| Formula | Space group | Case | expt. | Theory | Calculated band gap [eV] |
|---|---|---|---|---|---|
| Zr2As2S | P-3m1 | - | - | HSE03 | 0.83 |
| As1 Ga1 | - | +2.4% axial strain in the [110] direction | unstrained As1 Ga1 (sphalerite, F-43m): band gap = 1.42 eV (298 K) | GW (G0W0 from PBE) | 0.91 |
| trigonal As1 In3 P2 | P3m1, trigonal | - | - | PBE+D3(BJ) | 0.26 |
| B4 MgSe | - | - | MgSe (zinc blende, F-43m): band gap = 4.05 eV (300 K) | HSE06@PBE | 3.57 |
| Ti2CN | P4/mmm | on the lattice of Zr2CN | - | DFT (PBEsol) | 0.00 |
| hexagonal Mo1 P1 | P-6m2, hexagonal | P = 4 GPa | Mo1 P1 (P-6m2) at ambient pressure: band gap = 0 eV (a metal, no gap) | vdW-DF-C09 | 0.00 |
| cubic Al1 Li2 Rh1 | F-43m, cubic | - | - | DFT-LDA | 0.00 |
| trigonal Ca1 P2 Zn2 | P-3m1, trigonal | - | - | DFT (PBEsol) | 0.72 |
| ZrGeC2 | R3m | - | - | r2SCAN meta-GGA | 1.47 |
| tetragonal Hg1 Mg1 S2 | P-4m2, tetragonal | (001) in-plane biaxial strain of +2%, no out-of-plane cell relaxation | - | GW (G0W0 from PBE) | 1.85 |
| In1 P1 | - | - | band gap = 1.42 eV (zincblende, direct) | PBE0@PBE | 1.99 |
| MgCdSe2 | R-3m | - | - | PBE0@PBE | 2.08 |
| cristobalite-type BPO4 | - | (100) biaxial strain, ε = -1.5% | - | DFT (PBE) | 7.46 |
| tetragonal Al2 P1 Sb1 | P-4m2, tetragonal | - | - | PBEsol0 | 1.87 |
| tetragonal B2 La1 Mo2 | I4/mmm, tetragonal | - | - | DFT (PBE) | 0.00 |
| rhombohedral Hg1 O2 Sr1 | R-3m, rhombohedral | cell parameters taken from BaHgO2 | - | HSE06@PBE | 3.66 |
| trigonal B1 Ga1 P2 | P3m1, trigonal | (0001) biaxial strain, ε = +1% | - | DFT (PBEsol) | 0.34 |
| zincblende CdSe | - | (001) biaxial strain, ε = -0.8% | unstrained CdSe (zincblende, F-43m): band gap = 1.7 eV (300 K) | DFT (PBEsol) | 0.43 |
| rhombohedral Ba1 Hg1 O2 | R-3m, rhombohedral | - | - | WC | 2.35 |
| rutile RhO2 | - | cell parameters taken from IrO2 | - | r2SCAN meta-GGA | 0.00 |
| orthorhombic I1 In1 | Cmcm, orthorhombic | P = 4 GPa | - | PBE0 | 1.25 |
| 3C-SiC | F-43m, cubic | -2% axial strain in the [110] direction | unstrained SiC (β, sphalerite, F-43m): band gap = 2.3 eV (298 K) | rSCAN | 1.52 |
| rhombohedral Cd1 Cl2 | R-3m, rhombohedral | P = 6 GPa | Cd1 Cl2 (R-3m) at ambient pressure: band gap = 6.4 eV (single crystal, near-normal-incidence reflectance) | r2SCAN+D4 | 4.13 |
| ScAl3N4 | P3m1 | on the lattice of GaAl3N4 | - | DFT-LDA | 2.93 |